Task: estimate the HSEsol result for Ag₂HgSiTe₄ in I-42m.
Answer: net magnetic moment 0.00 μB per atom

Task: estimate the Boltzmann equation in r2SCAN+rVV10 result for wurtzite lanthanum nitride in P6₃mc.
Answer: share of the lattice thermal conductivity that is tunnelling between modes at 300 K by the Boltzmann equation in r2SCAN 0.35 %, ratio of the best direction's lattice thermal conductivity to the worst's at 300 K by the Boltzmann equation in r2SCAN 1.45, lattice thermal conductivity in its worst direction at 300 K by the Boltzmann equation in r2SCAN 22.86 W/(m K), mean width of the phonons, as a share of their frequency, at 300 K by the Boltzmann equation in r2SCAN 1.56 %, mean lattice thermal conductivity at 300 K by the Boltzmann equation in r2SCAN 26.32 W/(m K) and mean lattice thermal conductivity in r2SCAN with dispersion forces at 300 K in grains of 20 nm 7.55 W/(m K)

Q: What does r2SCAN+rVV10 give for CdZn₄Te₅ in I-4m2?
A: The bulk modulus is 50 GPa.

Task: estimate the r2SCAN meta-GGA result for Y₂MgSe₄ spinel(100) surface (remark: may be polar).
Answer: surface energy 0.72 J/m²

Task: estimate the r2SCAN meta-GGA result for Fe5Ni2 in I4/mmm.
Answer: net magnetic moment 2.18 μB per atom

Task: estimate the DD-r2SCANH result for Ruddlesden-Popper Ca₃Ti₂O₇.
Answer: excess of the least direct gap over the band gap by DD-r2SCANH 0.05 eV

Task: estimate the Boltzmann equation in r2SCAN result for MgCo₂O₄ (magnesium cobaltite) in Fd-3m.
Answer: ratio of the best direction's lattice thermal conductivity to the worst's at 300 K by the Boltzmann equation in r2SCAN 1.00, lattice thermal conductivity in its worst direction at 300 K by the Boltzmann equation in r2SCAN 64.22 W/(m K), mean width of the phonons, as a share of their frequency, in r2SCAN at 300 K 0.4 % and mean lattice thermal conductivity at 300 K by the Boltzmann equation in r2SCAN 64.22 W/(m K)

Task: estimate the r2SCAN meta-GGA result for NiIrF6 in R-3.
Answer: bulk modulus 46 GPa

Q: What does r2SCANh give for Mg4HgS5 in Cmc21?
A: The net magnetic moment is 0.00 μB per atom.

Q: What does Boltzmann equation in r2SCAN give for Zn₄BeS₅ in I-4 (temperature: 300)?
A: The mean lattice thermal conductivity in r2SCAN at 300 K is 17.93 W/(m K), the lattice thermal conductivity in its worst direction at 300 K by the Boltzmann equation in r2SCAN is 17.22 W/(m K), the ratio of the best direction's lattice thermal conductivity to the worst's at 300 K by the Boltzmann equation in r2SCAN is 1.06, the mean width of the phonons, as a share of their frequency, at 300 K by the Boltzmann equation in r2SCAN is 0.91 % and the share of the lattice thermal conductivity that is tunnelling between modes at 300 K by the Boltzmann equation in r2SCAN is 0.62 %.

Task: estimate the derived from AMSET without the carriers' screening of phonons (r2SCAN's bands fitted to HSE06's, with spin-orbit coupling), and from the phonons' Boltzmann equation (r2SCAN+rVV10) result for CsPO₃ (cesium metaphosphate) in P2₁/c.
Answer: peak figure of merit with electrons at 900 K for the lattice scaled from 300 K 0.191

Q: What does Ziman's formula (on r2SCAN's electron-phonon coupling, with PBEsol's spin-orbit correction) give for WSi in P213 (spin-orbit: if heavy)?
A: The rise of the phonon-limited resistivity with temperature at 300 K in r2SCAN, with any correction for spin-orbit coupling is 0.358 % per K.

Task: estimate the r2SCAN meta-GGA result for SrPtIn₄(100) surface in Cmcm.
Answer: surface energy 0.81 J/m²

Q: What does r2SCAN, from the Fermi surface give for TaNi₄Al₃ in R-3m?
A: The mean plasma frequency is 3.60 eV.

Task: estimate the r2SCAN meta-GGA result for EuMoO4 in I41/a.
Answer: net magnetic moment 1.17 μB per atom

Q: What does r2SCAN, from the Fermi surface give for ScZrN₂ in R-3m?
A: The mean plasma frequency is 6.46 eV.

Task: estimate the r2SCAN meta-GGA result for Zr₂CuSi₄ in Cmcm.
Answer: density 5.31 g/cm³, energy above competing phases 6 meV/atom, cohesive energy 5.45 eV/atom and states at Fermi level 0.27 per eV per atom

Task: estimate the r2SCAN meta-GGA result for Ag2InAlSe2S2 in C2.
Answer: density 4.91 g/cm³, energy above competing phases 37 meV/atom and cohesive energy 3.52 eV/atom

Task: estimate the r2SCAN meta-GGA result for Sr₃MoO₆ in R-3.
Answer: calculated band gap 2.91 eV

Q: What does r2SCAN meta-GGA give for the (103) surface of Fe8C in I4/mmm?
A: The work function is 4.26 eV.

Task: estimate the r2SCAN with independent particles and HSEsol's gap, at long wavelengths result for Ba₄SbCl₅ in Immm (gap: own, wavelength: 2000, thickness: 500).
Answer: long-wave refractive index by independent particles 2.02 and long-wave birefringence by independent particles 0.061

Q: What does r2SCAN meta-GGA give for the (210) surface of B2 RhGa in Pm-3m?
A: The work function is 4.59 eV.

Task: estimate the r2SCAN meta-GGA result for Pd₂Te in Cmc2₁.
Answer: shear modulus 22 GPa and Young's modulus 61 GPa

In the lab, TiS2 (P-3m1) shows a volume of 19.14 Å³/atom (diffraction).
Q: What does r2SCAN+rVV10 give for 1T-titanium disulfide in P-3m1?
A: The volume is 19.3 Å³ per atom.